{"compound": "MgZn3O4", "space_group": "I-42m", "system": "+1% uniaxial strain along [100]", "method": "GW (G0W0 from HSE06)", "theoretical band gap E_g [eV]": 3.79, "measured": "MgZn3O4 (alloy, P63mc): band gap = 3.83 eV (film, optical absorption)"}
{"compound": "ZrSeS4", "space_group": "P2/m", "method": "vdW-DF3-opt2", "remark": "doubtful", "directionally averaged hole effective mass (harmonic mean) [m_e]": 0.206}
{"compound": "HfZr3Ag2", "space_group": "P4mm", "method": "DFT (PBEsol)", "lowest optical-branch frequency at the BZ center (negative for an imaginary mode) [cm-1]": 70.21}
{"compound": "W8AlC3", "space_group": "P422", "method": "MS2", "theoretical band gap E_g [eV]": 0.00}
{"compound": "HfTiSe2Te2", "space_group": "P3m1", "method": "OFR2", "remark": "doubtful: it includes the strain energy of another functional's geometry", "E_f [eV per atom]": -1.08}
{"compound": "CsTlGeCl5Br", "space_group": "Imm2", "method": "PET-MAD-S 1.6 (machine-learned potential)", "mean atomic volume [Å3/atom]": 29.2}
{"compound": "Ti2S3", "space_group": "R-3m", "method": "TM", "electronic DOS in a window of about ±0.2 eV centered on the Fermi energy [states/eV per atom]": 0.449}
{"compound": "MoWO3", "space_group": "R3c", "method": "HSEsol+SOC", "mean atomic volume [Å3/atom]": 10.2}
{"compound": "RuIr3", "space_group": "Pmmm", "method": "DFT-LDA", "mean atomic volume [Å3/atom]": 13.6}
{"compound": "RbCd5", "space_group": "P6/mmm", "system": "on the lattice of RbAu5", "method": "AM05", "theoretical band gap E_g [eV]": 0.00}
{"compound": "TiGe", "space_group": "P-6m2", "system": "on the lattice of SnGe", "method": "MS-B86bl", "electronic DOS in a window of about ±0.2 eV centered on the Fermi energy [states/eV per atom]": 0.761, "spin polarization near the Fermi level [%]": 93.62, "largest single-site spin moment (m_max) [Bohr magnetons]": 0.628}
{"compound": "YMnCoGe2", "space_group": "F222", "method": "DFT (PBEsol)", "net spin moment [μB per atom]": 0.46}
{"compound": "Mg4SnSe2Te3", "space_group": "R3m", "system": "+2% biaxial strain in the (0001) plane", "method": "HISS+SOC", "mean atomic volume [Å3/atom]": 25.7}
{"compound": "Ir3Co", "space_group": "Pm-3m", "system": "on the lattice of Ir3Rh", "method": "r2SCAN meta-GGA", "electronic DOS in a window of about ±0.2 eV centered on the Fermi energy [states/eV per atom]": 1.011, "spin polarization near the Fermi level [%]": -7.09, "largest single-site spin moment (m_max) [Bohr magnetons]": 2.064, "Drude plasma energy ħω_p averaged over directions [eV]": 6.667, "direction-averaged ρλ [10⁻¹⁶ Ω m²]": 5.963}
{"compound": "RbP3", "space_group": "I4/mcm", "method": "r²SCAN+D3(BJ)", "total (electronic + ionic) dielectric constant": 6.8}
{"compound": "diamond (C)", "system": "+1.2% uniaxial strain along [111]", "method": "r2SCAN meta-GGA", "total (electronic + ionic) dielectric constant": 5.8, "measured": "unstrained C (cubic, Fd-3m): static permittivity = 5.7"}